In experiments on C2H6AlCl3Se (Pbcm), the volume is 15.76 Å³/atom (100 K, diffraction). When C2H6AlCl3Se [Pbcm] is calculated with r2SCAN+rVV10, the volume is 15.2 Å^3/atom.

We ran r2SCAN+rVV10 on Ca3YTe4 [Cmmm] and found that its volume is 30.9 Å^3/atom.

When LaAgAl6 [P4/mmm] is calculated with r2SCAN, the electronic DOS at the Fermi energy is 0.25 per eV per atom.

When delafossite CuYO2 [R-3m, #166] is calculated with r2SCAN, the electron band mass is 0.71 m₀.

When GaBi (gallium bismuthide) [P4/nmm, #129] is calculated with r2SCAN+rVV10, the average interband dielectric loss factor ε″ over the 800–2500 nm band is 26.

When Ga5Au2Ca [Immm, #71] is calculated with r2SCAN, the mean Bader atomic volume of calcium is 14.6 Å³, the mean Bader atomic volume of gold is 25.7 Å³ and the mean Bader atomic volume of gallium is 17.4 Å³.

We ran r2SCAN on AgHfB [P-3m1, #164] and found that its mean Bader atomic volume of hafnium is 14.2 Å³, its mean Bader atomic volume of silver is 20.8 Å³ and its mean Bader atomic volume of boron is 9.2 Å³.

When SnZn2IrBa [P4/mmm, #123] is calculated with r2SCAN, the mean Bader effective charge Q_B of Ba is 1.16 e, the mean Bader effective charge Q_B of Ir is -1.33 e, the mean Bader effective charge Q_B of Zn is 0.12 e and the mean Bader effective charge Q_B of Sn is -0.07 e.

When Sr12Al14O33 (S12A7) [I-4, #82] is calculated with HSE06, the calculated VBM–CBM gap is 2.84 eV.

When CuFeO5P [Pnma, #62] is calculated with r2SCAN+U, the valence-band separation E_v1 − E_v2 within the VBM spin channel is 0.03 eV.

When C8H6Cl2CuN2 [C2/m, #12] is calculated with r2SCAN+rVV10, the electron band mass is 23.00 m₀.

When ScAgTe3 [P21/m, #11] is calculated with r2SCAN+rVV10, the imaginary part of the dielectric constant due to interband transitions at 0.5 eV is 0.90, the imaginary part of the dielectric constant due to interband transitions at 0.75 eV is 4.0, the imaginary part of the dielectric constant due to interband transitions at 1 eV is 6.3, the imaginary part of the dielectric constant due to interband transitions at 1.25 eV is 5.9, the imaginary part of the dielectric constant due to interband transitions at 1.5 eV is 7.5 and the imaginary part of the dielectric constant due to interband transitions at 2 eV is 9.3.